## AuAl (P6₃/mmc, no. 194), using the AuSn cell parameters
r²SCAN results
DOS near E_F (about ±0.2 eV): 0.491 states/eV per atom
average Fermi velocity: 8.979 10⁵ m/s
direction-averaged Drude plasma frequency: 7.285 eV
bare in-plane plasma frequency ω_p,ab: 7.474 eV
unscreened plasma frequency along c: 6.891 eV
orientationally averaged ρλ figure of merit: 9.694 10⁻¹⁶ Ω m²

## Si4GeC3 (P-43m), -1.6% biaxial strain in the (001) plane
r²SCAN results
DOS near E_F (about ±0.2 eV): 0.117 states/eV per atom
strain energy E_s: 6.790 meV atom⁻¹
half-trace of the in-plane stress tensor (compression negative): -5.456 GPa

## TiNbVW (F-43m, no. 216), P = 4.5 GPa
OFR2 results
DOS near E_F (about ±0.2 eV): 1.619 states/eV per atom
average Fermi velocity: 3.865 10⁵ m/s

## VSe2 (R3m)
LDA results
DOS near E_F (about ±0.2 eV): 0.816 states/eV per atom
average Fermi velocity: 1.918 10⁵ m/s
spin polarization around the Fermi energy: -18.57 %
maximum local spin moment: 0.502 μ_B

## CdBi₄Sb₄Se (R3m, no. 160), using the CdIn₄Sb₄Se cell parameters
r²SCAN results
DOS near E_F (about ±0.2 eV): 0.508 states/eV per atom

## PtNi (R-3m, no. 166)
HSE06 results
DOS near E_F (about ±0.2 eV): 0.289 states/eV per atom
spin polarization around the Fermi energy: 1.56 %
maximum local spin moment: 1.170 μ_B
lab value: Ni0.5Pt0.5 (alloy, Fm-3m): ordered moment = 0.28 μB (for Ni, magnetic diffuse neutron scattering)

## VRh₃ (Pm-3m, no. 221)
r²SCAN results
DOS near E_F (about ±0.2 eV): 0.553 states/eV per atom
average Fermi velocity: 5.120 10⁵ m/s

## SrLaPt₂Sb₂ (P-3m1, no. 164)
WC results
DOS near E_F (about ±0.2 eV): 0.409 states/eV per atom

## LaYAgAl (P4mm, no. 99), using the LaYAgZn cell parameters
PBEsol results
DOS near E_F (about ±0.2 eV): 0.799 states/eV per atom
average Fermi velocity: 2.724 10⁵ m/s
direction-averaged Drude plasma frequency: 3.299 eV
bare in-plane plasma frequency ω_p,ab: 3.420 eV
unscreened plasma frequency along c: 3.041 eV
orientationally averaged ρλ figure of merit: 17.72 10⁻¹⁶ Ω m²

## HfRhCuSn (F-43m, no. 216)
PBEsol results
DOS near E_F (about ±0.2 eV): 0.307 states/eV per atom
average Fermi velocity: 2.971 10⁵ m/s
G_Hill: 26.33 GPa
isotropic Young's modulus in the Voigt–Reuss–Hill (VRH) scheme: 75.12 GPa
elastic stiffness constant C11: 174.7 GPa
elastic stiffness constant C12: 167.9 GPa

## Sr₂Co₃Ge (R-3m, no. 166)
HSE06 results
remark: doubtful: the cell isn't fully relaxed
DOS near E_F (about ±0.2 eV): 0.445 states/eV per atom
spin polarization around the Fermi energy: -14.92 %
elastic stiffness constant C11: 37.81 GPa
elastic stiffness constant C12: 118.4 GPa
elastic stiffness constant C13: 16.71 GPa
elastic stiffness constant C33: 90.92 GPa

## BaPtIn5 (P4/mmm)
AM05 results
DOS near E_F (about ±0.2 eV): 0.379 states/eV per atom

## Ni₂C (Pnnm, no. 58)
HISS results
DOS near E_F (about ±0.2 eV): 0.146 states/eV per atom

## Ca₂RhPt₃ (R-3m, no. 166), [1-100]–[0001] shear strain: +4.5%
HSE06 results
DOS near E_F (about ±0.2 eV): 0.313 states/eV per atom
strain energy E_s: 7.428 meV atom⁻¹
τ: 2.879 GPa

## V6AlZn (Pm-3)
PBEsol+SOC results
DOS near E_F (about ±0.2 eV): 1.877 states/eV per atom

## L21 Co₂MnSb, P = 3 GPa
r²SCAN+rVV10 results
DOS near E_F (about ±0.2 eV): 0.191 states/eV per atom
average Fermi velocity: 8.353 10⁵ m/s
spin polarization around the Fermi energy: 99.92 %
maximum local spin moment: 3.622 μ_B

## W₂RuN (P-6m2, no. 187)
BLYP results
DOS near E_F (about ±0.2 eV): 0.594 states/eV per atom
average Fermi velocity: 3.632 10⁵ m/s

## Mg₃Y (Pm-3m, no. 221)
r²SCAN+rVV10 results
DOS near E_F (about ±0.2 eV): 0.794 states/eV per atom
average Fermi velocity: 4.977 10⁵ m/s
direction-averaged Drude plasma frequency: 5.009 eV
orientationally averaged ρλ figure of merit: 11.62 10⁻¹⁶ Ω m²

## HfNbV₂C₄ (P2/m, no. 10)
r²SCAN results
DOS near E_F (about ±0.2 eV): 0.448 states/eV per atom

## MgPtCuGa (F-43m)
HSE12s results
DOS near E_F (about ±0.2 eV): 0.246 states/eV per atom
average Fermi velocity: 12.93 10⁵ m/s

## PdO2F (C2221), on the lattice of NiO2F
PBEsol results
DOS near E_F (about ±0.2 eV): 0.384 states/eV per atom

## hcp zirconium, [11-20]–[0001] shear strain: +4.5%
PBEsol results
DOS near E_F (about ±0.2 eV): 1.092 states/eV per atom
average Fermi velocity: 3.007 10⁵ m/s
direction-averaged Drude plasma frequency: 4.136 eV
orientationally averaged ρλ figure of merit: 12.66 10⁻¹⁶ Ω m²
strain energy E_s: 2.708 meV atom⁻¹
τ: 0.933 GPa

## AgCu3 (Pmmm), on the lattice of NiCu3
PBEsol results
DOS near E_F (about ±0.2 eV): 0.277 states/eV per atom
average Fermi velocity: 10.11 10⁵ m/s

## Zr₃TiBi₂As₂ (P3m1, no. 156)
r²SCAN results
DOS near E_F (about ±0.2 eV): 0.317 states/eV per atom